First-principles data

Crystal & Space group & System & Method & Remark & Result & measured \\
\hline
ordered W$_{0.5}$Mo$_{0.5}$Te$_2$ & P2$_1$/m & strained +1.5% in shear between [100] and [010] & PBE+D3(BJ) & - & average nearest-neighbour interatomic distance 2.735 angstrom; minimum first-shell coordination distance d$_{min}$ of W 2.715 angstrom; maximum distance from W to its first-shell neighbors 2.871 angstrom & - \\
Be & P6$_3$/mmc & - & rVV10 & - & DOS near E$_F$ (about ±0.2 eV) 0.068 states/eV per atom; energy relative to bcc -97.29 meV atom⁻¹ & - \\
HfMoTe$_4$ & - & freestanding sheet & PBEsol & - & average nearest-neighbour interatomic distance 2.761 angstrom; thickness d from the bottommost to the topmost atom 3.868 angstrom; lattice parameter a 3.632 angstrom; lattice constant b 6.244 angstrom; mean bond length between the Hf site and its 6 nearest neighbours 2.847 angstrom & - \\
ordered CdS$_{0.5}$Se$_{0.5}$ & Cm & - & PBE & - & atomic volume 27.9 Å3/atom & - \\
half-Heusler TaFeSb & - & +3% strain along the [110] axis, no transverse cell relaxation & GW (G₀W₀@PBE) & - & calculated VBM–CBM gap 0.54 eV & unstrained TaFeSb (F-43m): band gap 0.53 eV (room-temperature FTIR reflectance) \\
Mn$_2$PCl & P3m1 & - & rVV10 & - & formation energy -0.24 eV per atom & - \\
Zn$_3$SnTe$_4$ & P4/mmm & - & r2SCAN & - & calculated VBM–CBM gap 0.00 eV & - \\
TaNb3C4 & Pmmm & +3% uniaxial strain along [001], other dimensions held & r2SCAN & - & average nearest-neighbour interatomic distance 2.239 angstrom; minimum first-shell coordination distance d$_{min}$ of Nb 2.239 angstrom; maximum distance from Nb to its first-shell neighbors 2.290 angstrom & - \\
TaWMo$_2$Se$_8$ & Cm & - & r2SCAN+rVV10 & - & calculated VBM–CBM gap 0.00 eV & - \\
hcp Pd & - & (10$\bar{1}$0) biaxial strain, ε$_∥$ = +2%, ε$_⊥$ = 0 & PET-OMAD-S (machine-learned potential) & - & elastic strain energy 14.01 meV atom⁻¹; average in-plane stress (tensile positive) 7.168 GPa & - \\
NaLaVO$_4$ & I4mm & ferromagnetic (001) sheets with alternating magnetization & PBE & - & maximum local spin moment 0.667 μ_B; total energy referenced to the ferromagnetically initialised calculation 5.25 meV per V atom & - \\
cubic CsPbCl$_3$ & - & - & r2SCAN+D3(BJ) & - & atomic volume 35.7 Å3/atom & volume 35.22 Å³/atom (diffraction) \\
ordered In$_{0.5}$Ga$_{0.25}$Sc$_{0.25}$N & I$\bar{4}$ & (100) in-plane biaxial strain of +2.4% & PBEsol & - & elastic strain energy 6.626 meV atom⁻¹; average in-plane stress (tensile positive) 3.109 GPa & - \\
Pb2ZrTiO6 & P4/mmm & - & MACE-MPA-0 (machine-learned potential) & - & isotropic shear modulus μ (Hill approximation) 78.98 GPa; E$_{VRH}$ 204.6 GPa; elastic constant C$_{11}$ 272.3 GPa; elastic constant C$_{12}$ 122.6 GPa; elastic constant C$_{13}$ 105.8 GPa; elastic constant C$_{33}$ 283.2 GPa & PbZr0.5Ti0.5O3 (alloy): shear modulus 30 GPa (ceramic, sample possibly porous) \\
hcp Hf & P6$_3$/mmc & - & LDA & - & mass density 14.18 g/cc; lattice parameter a 3.121 angstrom; lattice parameter c 4.954 angstrom & density 13.31 g/cm³ (hexagonal, 298 K), a = 3.195, c = 5.051 Å \\
rhombohedral BiFeO$_3$ & R3c & (0001) in-plane biaxial strain of +1.5% & PW91 & - & calculated VBM–CBM gap 1.09 eV & - \\
Ge$_5$Sn$_7$ & P3m1 & - & PET-OMAD-S (machine-learned potential) & - & compression modulus 46 GPa & - \\
D019 Ti$_3$Ga & P6$_3$/mmc & uniaxial strain ε = +1.5% along [11$\bar{2}$0] & r2SCAN & without LO-TO splitting & maximum zone-center phonon frequency (no LO-TO splitting) 292 cm-1 & - \\
SnMo2ReS8 & P3m1 & - & rev-vdW-DF2 & - & DOS near E$_F$ (about ±0.4 eV) 0.269 states/eV per atom & - \\
Ti$_2$NbVO$_8$ & Cmm2 & under 6 GPa & r2SCAN & - & DOS near E$_F$ (about ±0.4 eV) 0.313 states/eV per atom; degree of spin polarisation around E$_F$ 84.95 %; maximum local spin moment 1.551 μ_B & - \\
HfCoNi$_2$Si$_4$ & Pm & uniaxial strain ε = -1% along [100] & PBEsol & - & atomic volume 12.8 Å3/atom & - \\
Ti4C3N & Pm-3m & +3% uniaxial strain along [001], other dimensions held & PBEsol & - & average nearest-neighbour interatomic distance 2.135 angstrom; minimum first-shell coordination distance d$_{min}$ of C 2.135 angstrom; maximum distance from C to its first-shell neighbors 2.199 angstrom & - \\
ordered Ge$_{0.5}$Si$_{0.5}$C & P3m1 & - & LDA & - & calculated direct gap E$_g$,dir 3.064 eV & - \\
ordered SrTi$_{0.5}$Hf$_{0.5}$O$_3$ & P4mm & - & LDA & without LO-TO splitting & maximum zone-center phonon frequency (no LO-TO splitting) 851 cm-1 & - \\
Ga2NAs & R3m & - & rSCAN & - & DOS near E$_F$ (about ±0.2 eV) 0.109 states/eV per atom & - \\
Zn2GaAl3O8 & R-3m & on the lattice of Zn2InAl3O8 & PBEsol & - & frequency of the lowest Γ-point optical mode (negative values denote imaginary frequencies) 165.3 cm-1; average high-frequency dielectric constant 3.753; long-wavelength index of refraction (isotropic average) 1.937; birefringence (n$_e$ − n$_o$) 0.058 & - \\
ordered Sc$_{0.4}$In$_{0.2}$Al$_{0.4}$N & C2/m & - & PW91 & - & calculated VBM–CBM gap 1.46 eV & - \\
MgHgH$_3$F & Amm2 & - & GLLB-SC & - & calculated VBM–CBM gap 1.17 eV & - \\
B2 Mo$_{0.5}$W$_{0.5}$ & - & - & PBE & - & compression modulus 283 GPa & - \\
ordered HfSn$_{0.5}$Si$_{0.5}$O$_4$ & I$\bar{4}$m2 & - & PBEsol & - & calculated VBM–CBM gap 3.47 eV & - \\
zincblende Si$_{0.5}$Ge$_{0.5}$ & - & - & GFN1-xTB (tight binding) & - & atomic volume 23.1 Å3/atom & - \\
tetragonal NbRu & - & strained +1.2% in shear between [110] and [001] & PBE & - & average nearest-neighbour interatomic distance 2.736 angstrom; minimum first-shell coordination distance d$_{min}$ of Ru 2.736 angstrom; maximum distance from Ru to its first-shell neighbors 3.413 angstrom & - \\